crystal	symmetry	system	experiment	theory	remark	result
orthorhombic YAcSr2O4I2	Amm2	-	-	MACE-MPA-0+D3(BJ) (machine-learned potential)	-	volume 23.7 Å³/atom
rhombohedral Bi2CuFeO6	R3	V_{Cu}⁰ center, 40-atom cell	-	DFT-r2SCAN	not the ground state; doubtful	calculated gap between filled and empty levels 0.000 eV
tetragonal Tl6SI4	P4/mnc	Cd_{Tl} center (site 1 of 2), 1 in 24	-	SOGGA	doubtful: it includes the strain energy of another functional's geometry	substitution energy 1.14 eV
tetragonal BiAuPd14	P4/mmm	V_{Pd}⁰ center (site 2 of 5), 32-atom cell	-	DFT-r2SCAN	-	mean outward shift of the defect site's first shell of neighbours -0.040 Å; largest shift of a host atom 0.051 Å
monoclinic In2Ag8Mg	C2/m	(100) facet, 21.5 Å film	-	DFT-r2SCAN	-	density of states within about 0.2 eV of the Fermi level 0.286 states/eV per atom
trigonal Sc2GeSb2Te7	P-3m1	Ge_{Sb}⁰ center, 36-atom cell	-	DFT-r2SCAN	-	calculated widest gap near the Fermi level 0.310 eV; calculated gap between filled and empty levels 0.000 eV
monoclinic CuSr2	C2/m	-	-	DFT-PBEsol	without LO-TO splitting	highest zone-center phonon 178 cm-1
monoclinic Al3In3P5Sb	Pm	Sn_{Al} center (site 3 of 3), 1 in 6	-	DFT-HSE06	doubtful: it includes the strain energy of another functional's geometry	substitution energy 2.20 eV
cubic Al3MnBa	Pm-3m	V_{Al}⁰ center, 40-atom cell, from the pure elements	-	DFT (LDA)	doubtful: it includes the strain energy of another functional's geometry	formation energy 3.10 eV
cubic Ga12Mn	Im-3	-	-	DFT-r2SCAN	-	magnetic moment 0.22 μB/atom
tetragonal Al3Ni2Ru	P4/mmm	(101) facet, 5.6 Å film	-	DFT-HSE06	-	work function 4.49 eV
monoclinic Sn5MgTe6	C2/m	(010) facet, 19.8 Å film	-	DFT-r2SCAN	-	mean distance to the nearest neighbour 3.028 Å; distance between the film's outermost nuclei 17.69 Å; shortest distance between two atoms 2.899 Å
Y3Pt2Ni	P21/m	-	-	DFT-PBEsol	-	density of states within about 0.4 eV of the Fermi level 0.638 states/eV per atom
rhombohedral Li2RbSbBr6	R-3	-	-	DFT (LDA)	doubtful: it includes the strain energy of another functional's geometry	formation energy -1.49 eV/atom
orthorhombic GaTi3	Pmmn	-	GaTi3 (P63/mmc): volume 16.54 Å³/atom (diffraction)	r2SCAN+rVV10+SOC	-	volume 16.1 Å³/atom
rhombohedral Au2Pt3	R-3m	-	-	PET-OMat-S (machine-learned potential)	-	formation energy 0.01 eV/atom
tetragonal PdZr2Si2	P4/mbm	Pd_{Zr}⁰ center, 40-atom cell, from the pure elements	-	PET-MAD-S 1.6 (machine-learned potential)	-	formation energy 1.56 eV
AlHf2C MAX phase	P6_3/mmc	(10-10) facet, 8.4 Å film	-	r2SCAN+D3(BJ)	-	density of states within about 0.2 eV of the Fermi level 0.486 states/eV per atom
Sr2YRh4Sb3	P-4m2	neutral Rh vacancy (site 3 of 3), 30-atom cell	-	DFT-r2SCAN	-	density of states within about 0.4 eV of the Fermi level 0.618 states/eV per atom
rhombohedral GaPd2La	R-3m	(11-20) facet, 6.6 Å film	-	DFT-r2SCAN	-	work function 3.51 eV
orthorhombic Cu5Pt6As	Immm	(001) facet, 11.8 Å film	-	DFT-HSE06	-	work function 5.05 eV
orthorhombic Sb2S3	-	Ni_{Sb} center (5-fold site), 1 in 16	-	r2SCAN+rVV10	-	lattice constant a 11.49 Å; lattice constant b 3.800 Å; lattice constant c 11.21 Å; mean distance from the doped site to its 5 nearest neighbours 2.307 Å; change in volume per atom -0.853 %
monoclinic ZnHgSTe	Cm	-	-	PET-MAD-S 1.6+D3(BJ) (machine-learned potential)	-	volume 26.5 Å³/atom
tetragonal Pt3YP	I4mm	-	-	DFT-r2SCAN	-	lattice constant a 3.983 Å; lattice constant c 10.92 Å
hexagonal Al3In2RhY3	P-62m	(10-10) facet, 12.3 Å film	-	DFT-HSE06	-	calculated band gap 0.00 eV
tetragonal Hg4STe3	P-4m2	-	-	DFT-r2SCAN	-	formation energy -0.17 eV/atom
FePtPdNi	I-4m2	(100) surface, 5.7 Å film	-	EAM (force field)	-	surface energy 2.10 J/m2
Sc6S5	C2/m	(110) surface, 5.2 Å film	-	DFT-PBEsol	-	work function 2.89 eV
trigonal Ag3Au2La4	P-3m1	-	-	AM05	-	density of states within about 0.4 eV of the Fermi level 0.749 states/eV per atom
Ca2TeCl2	P-3m1	-	-	DD-r2SCANH	-	calculated widest gap near the Fermi level 4.511 eV; calculated gap between filled and empty levels 4.511 eV
trigonal Al2Ga4Ag2Mg3	P-3m1	-	-	MACE-MPA-0 (machine-learned potential)	-	volume 19.3 Å³/atom
Hf2FeIr2CoGa2	P-4m2	neutral Co vacancy, 32-atom cell	-	DFT-PBEsol	doubtful	density of states within about 0.4 eV of the Fermi level 0.342 states/eV per atom; spin polarisation near the Fermi level 8.94 %; net spin moment of the cell 1.299 μB